First-principles data

* inverse Heusler Fe2CoSi (F-43m): DFT-r2SCAN density 7.65 g/cm^3, ΔE vs. competing phases 13 meV/atom, E_coh per atom 5.00 eV/atom, DOS at EF 0.56 per eV per atom
* Na2Pb3Br8 (11-20) surface (R-3m): r2SCAN+rVV10 surface energy per unit area 0.3 J/m^2
* CuGePS (Pca2_1): DFT-r2SCAN total magnetic moment per atom 0.0 Bohr magnetons per atom
* α-dimagnesium silicate, neutral Si vacancy (V_Si), Si-rich: DFT-r2SCAN energy of formation 13.7 eV
* Nb3Te (Pm-3n): DFT (LDA) density 9.64 g/cm^3, ΔE vs. competing phases -2 meV/atom, DOS at EF 0.52 per eV per atom
* dimagnesium titanate (P4_122): DFT-HSE06 εs 14; vs experimental value: Mg2TiO4 (Fd-3m): static permittivity 14 (ceramic, approximate)
* Zr2Sb2H (001) surface (P-4m2): DFT-r2SCAN work function Φ 4.5 eV
* icosahedral boron arsenide (B6As): DFT-r2SCAN K0 191 GPa; vs experimental value: bulk modulus 150 GPa (powder, 300 K, synchrotron X-ray diffraction in a diamond anvil cell)
* KMoO(PO4)Cl (P4/nmm): r2SCAN+U mean atomic volume 17 Å^3/atom
* Ti8ON3 (C2/m), Cu interstitial (Cu_i): DFT-r2SCAN lattice volume expansion due to a single copper interstitial 11.7 Å³, difference in total cell magnetic moment (with minus without one interstitial Cu atom) 0.00 μ_B
* Rb2GeSe3 (C2/m): DFT-r2SCAN formation energy from the elements -1.0 eV/atom
* Li4Tb3Sn4 (121) surface (Immm): DFT-r2SCAN adsorption energy of intact NH3 (r²SCAN) -1.15 eV